Calculated properties

Within LDA, LaMnPS in P4/nmm, tetragonal is found to have a net magnetic moment μ of 0.38 μB per atom.

Ba2ZrSnO6 in Fm-3m (+2% biaxial strain in the (001) plane) was studied in PET-OMat-S (machine-learned potential), where its strain energy equals 10.05 meV per atom and its average in-plane normal stress (+ tensile, − compressive) equals 5.192 GPa.

MgPdTe4 in P21/c, monoclinic (-1% biaxial strain in the (010) plane) was studied in PET-MAD-S 1.6 (machine-learned potential), where its cell volume per atom equals 27.2 A^3/atom.

Within LDA, ordered SnS0.5Se1.5 in P-3m1, trigonal (P-3m1 order with 25% unlike pairs) is found to have a cell volume per atom of 23.8 A^3/atom.

Within PET-OMat-S (machine-learned potential), RuNiCu2 in Cm, monoclinic is found to have a Voigt–Reuss–Hill shear modulus of 58.70 GPa, a Hill-averaged Young's modulus of 159.2 GPa, a Hill-averaged Poisson ratio of 0.356, a v_L (polycrystal) of 5.182 km/s, a polycrystalline shear wave velocity of 2.451 km/s and an elastic Debye temperature θ_D of 356.8 K.

ordered Sc0.625Al0.375N in P3m1, trigonal was studied in PBE, where its mass per unit volume equals 3.326 g/cc, its average nearest-neighbour interatomic distance equals 1.986 Å, its unit-cell parameter a equals 3.404 Å, its cell length c equals 20.78 Å and its mean Sc-site bond distance (CN = 4) equals 2.078 Å.

Ge2NBr in Pmn21, orthorhombic was studied in HSE06@PBE, where its calculated band-gap energy equals 1.29 eV.

Within rigid-ion Morse (force field), Ba3ZrTi2O9 in P4/mmm, tetragonal (+1.5% biaxial strain in the (100) plane) is found to have a cell volume per atom of 13.8 A^3/atom.

Within PBE+U, Na2LiGdGa8 in P6/mmm, hexagonal is found to have a largest local magnetic moment (spin contribution) of 6.930 μ_B.

Within SCAN, ordered WSe1.75Te0.25 in P3m1, trigonal (+1% biaxial strain in the (0001) plane) is found to have a calculated band-gap energy of 0.75 eV.

Within revPBE, a sheet of HfPbTe2Se2 (on the lattice of HfSnTe2Se2) (remark: doubtful) is found to have a near-Fermi-level density of states (DOS, window half-width ≈ 0.2 eV) of 0.427 states/eV per atom.

ScGa2BP4 in Pm, monoclinic was studied in PBE, where its first-shell ⟨d⟩ at the P site equals 2.300 Å.

RhAg3Sn4 in P2/m, monoclinic was studied in PBEsol, where its near-Fermi-level density of states (DOS, window half-width ≈ 0.2 eV) equals 0.426 states/eV per atom.

Within MACE-MPA-0 (machine-learned potential), Ag2NiSn in Fm-3m is found to have a C11 of 81.27 GPa, a C12 of 103.7 GPa and a C44 of 46.19 GPa.

Within CHGNet 0.3.0 (machine-learned potential), wurtzite LiF in P63mc is found to have a cell volume per atom of 10.6 A^3/atom. In experiments on LiF (Fm-3m), the volume is 8.17 Å³/atom (diffraction).

MoSTe in F-43m, cubic was studied in PET-OMat-S (machine-learned potential), where its v_L (polycrystal) equals 3.791 km/s, its polycrystalline shear wave velocity equals 1.766 km/s and its elastic Debye temperature θ_D equals 209.2 K.

ordered Ge0.5Si0.5O2 in F-43m, cubic (at 5 GPa) was studied in PBE (remark: without LO-TO splitting), where its highest optical phonon frequency at Γ equals 1185 cm-1.

CdZnTe2 in P-4m2 was studied in PBE, where its minimum optical phonon frequency ω_min at the Γ point (imaginary modes negative) equals 42.54 cm-1.

Within GLLB-SC, InGa3Al2As6 in C2, monoclinic (+1.8% shear strain between [001] and [010]) is found to have a calculated lowest direct band-gap energy E_dir of 1.079 eV.

A sheet of TiSnS2Se2 was studied in PBE, where its vacuum work function equals 5.77 eV.

ordered Hf0.5Ti0.5S1.75Se0.25 in Cm, monoclinic was studied in PBEsol, where its cell volume per atom equals 20.7 A^3/atom.

Within PBEsol, Co3Ni2Si10 in C2/m, monoclinic is found to have a near-Fermi-level density of states (DOS, window half-width ≈ 0.4 eV) of 0.212 states/eV per atom, a Voigt–Reuss–Hill shear modulus of 82.61 GPa, a Hill-averaged Young's modulus of 216.0 GPa, a Hill-averaged Poisson ratio of 0.307, a v_L (polycrystal) of 7.670 km/s and a polycrystalline shear wave velocity of 4.045 km/s.

Within r2SCAN, CuGaTe2 (copper gallium telluride) in I41/amd, tetragonal is found to have an E_f of -0.09 eV/atom. When CuGaTe2 (I-42d) is measured, the formation enthalpy is -168.2 kJ/mol, or -0.4358 eV/atom.

In4GaAlN6 in Cm (-1.2% uniaxial strain along [100]) was studied in PBEsol, where its cell volume per atom equals 13.6 A^3/atom.

6H-SiC in P63mc (-2.4% biaxial strain in the (11-20) plane) was studied in PET-OMat-S (machine-learned potential), where its strain energy equals 20.85 meV per atom and its average in-plane normal stress (+ tensile, − compressive) equals -13.55 GPa.

Within LDA, CrTiCN in Cm, monoclinic (+2.4% biaxial strain in the (001) plane) is found to have a near-Fermi-level density of states (DOS, window half-width ≈ 0.4 eV) of 0.511 states/eV per atom and a largest local magnetic moment (spin contribution) of 1.601 μ_B.

Within MACE-MPA-0 (machine-learned potential), TaRu in Pm-3m, cubic (on the lattice of ZrRu) is found to have a C11 of 79.03 GPa, a C12 of 147.2 GPa and a C44 of 14.63 GPa.

Within PBE, Gd2CuO4 (gadolinium cuprate) in I4/mmm, tetragonal (+1.5% biaxial strain in the (001) plane) is found to have a largest local magnetic moment (spin contribution) of 6.770 μ_B, a strain energy of 6.515 meV per atom and an average in-plane normal stress (+ tensile, − compressive) of 5.527 GPa.

beta′-AgZn in Pm-3m was studied in r2SCAN, where its K_0 equals 108 GPa.

Within r²SCAN+D3(BJ), rock-salt gallium nitride is found to have an E − E_WZ of 377.0 meV per atom.

Within PBE, KBiTi2O6 in Amm2, orthorhombic is found to have a directionally averaged hole effective mass (harmonic mean) of 1.554 m_0.

Within PBE, ordered CdSe0.6Te0.4 in Imm2, orthorhombic (+2.25% shear strain between [100] and [001]) is found to have a strain energy of 1.036 meV per atom and a shear stress component of 0.455 GPa.